DFT results

Hf1 Pt1 S4 [C2/m, No. 12], two-dimensional crystal, thickness of 2 layers by r2SCAN+D3(BJ) → VBM depth below vacuum 6.44 eV
S1 Sb1 Sc1 Se1 Te1, two-dimensional crystal by LDA (remark: doubtful) → VBM depth below vacuum 6.41 eV
α-GeTe [R3m], (11-20) surface, 10.4 Å film by HSE06@PBE → VBM depth below vacuum 4.82 eV
LiI [P63mc], (10-10) surface, 15.8 Å film by HSE06 → VBM depth below vacuum 7.30 eV; vs measured: LiI (Fm-3m): ionisation energy = 7.3 eV (photoemission threshold)
GaAl4As5 [Imm2], (100) surface, 4.1 Å film by PBE → VBM depth below vacuum 5.55 eV
α-cristobalite GeO2(001) surface, 12.6 Å thick film by PBEsol → VBM depth below vacuum 8.07 eV
Ga2S2Se [Cc], (010) surface, 13.1 Å film by HSE06@PBE → VBM depth below vacuum 6.67 eV
O6 Se1 Te1 [C2, No. 5], two-dimensional crystal, 1-layer-thick film by r2SCAN+D4 → VBM depth below vacuum 9.60 eV
zinc-blende InN(110) surface, 10.7 Å thick film by PBE → VBM depth below vacuum 5.20 eV
bridgmanite (MgSiO3) [Pnma, No. 62], (001) face, 7.1 Å thick film by PBEsol → VBM depth below vacuum 6.68 eV
ordered GaSe0.625S0.375, two-dimensional crystal by PBEsol (remark: doubtful) → VBM depth below vacuum 6.03 eV
TiO2-II(001) surface [Pbcn, No. 60], 9.8 Å thick film by PBEsol → VBM depth below vacuum 7.01 eV; vs measured: TiO2 (P42/mnm): ionisation energy = 7.36 eV (single crystal, (001) face, photoelectron spectroscopy)
Co1 Si1 V1(110) surface [F-43m, No. 216], 11.5 Å thick film by r2SCAN → VBM depth below vacuum 4.48 eV
ordered Ga0.5Al0.5Sb(010) surface [Pmc21, No. 26], 15.0 Å thick film by PBE → VBM depth below vacuum 4.46 eV
Be1 O2 Zn1(11-20) surface [P3m1, No. 156], 4.5 Å thick film by optB86b-vdW → VBM depth below vacuum 6.39 eV
3R-MoS2 [R3m, No. 160], two-dimensional crystal, thickness of 4 layers by PBE+D2 (remark: doubtful) → VBM depth below vacuum 5.07 eV; vs measured: MoS2 (2H monolayer, P63/mmc): ionisation energy = 6.02 eV (monolayer, UPS)
trigonal Te(0001) surface [P3121, No. 152], 17.9 Å thick film by PBEsol+D3(BJ) → VBM depth below vacuum 5.13 eV; vs measured: Te (P3121): ionisation energy = 4.9 eV (photoemission threshold)
Ge1 Se2, neutral point defect Se(Ge) in a sheet, 36-atom supercell by PBE → VBM depth below vacuum 4.94 eV
ordered Cs0.5K0.5F(110) surface [P4/mmm, No. 123], 11.4 Å thick film by HSE06@PBE → VBM depth below vacuum 6.89 eV
3R-GaSe, two-dimensional crystal, thickness of 3 layers by r2SCAN+D3(BJ) (remark: doubtful) → VBM depth below vacuum 5.59 eV; vs measured: GaSe (phase not stated): ionisation energy = 5.4 eV
1T-SnSe2 [P-3m1, No. 164], two-dimensional crystal, thickness of 3 layers by PBE0@PBE → VBM depth below vacuum 6.73 eV
C4 Cs1 Cu1 Ir1 Rb3(11-20) surface [P3m1, No. 156], 5.5 Å thick film by PBEsol → VBM depth below vacuum 1.17 eV
ordered Sb2S1.5Te1.5, two-dimensional crystal by r2SCAN (remark: doubtful) → VBM depth below vacuum 5.17 eV
ordered Mg2Si0.5Ge0.5(101) surface [P4/mmm, No. 123], 10.9 Å thick film by LDA → VBM depth below vacuum 3.48 eV
ordered Ga0.5Al0.5N(11-20) surface [P3m1, No. 156], 6.3 Å thick film by PBE → VBM depth below vacuum 5.85 eV
CuPt-ordered GaP0.5As0.5(11-20) surface, 9.8 Å thick film by PBEsol+D3(BJ) → VBM depth below vacuum 5.09 eV
PbSbO2Br [I4mm], (100) surface, 3.9 Å film by HSE06@PBE → VBM depth below vacuum 6.44 eV
ordered Mg0.2Zn0.8Se0.2Te0.8(100) surface [Imm2, No. 44], 4.4 Å thick film by PBEsol → VBM depth below vacuum 5.49 eV
CdCl2-type CoCl2, two-dimensional crystal, thickness of 4 layers by HSE06 → VBM depth below vacuum 8.23 eV
o-HfO2(010) surface [Pca21, No. 29], 10.1 Å thick film by LDA → VBM depth below vacuum 7.40 eV
Cd1 Mo1 O6 Te1 [P-421m, No. 113], two-dimensional crystal, 1-layer-thick film by WC → VBM depth below vacuum 8.10 eV
Pb3SO6 [P21/m], sheet, 2 layers by rev-vdW-DF2 → VBM depth below vacuum 6.70 eV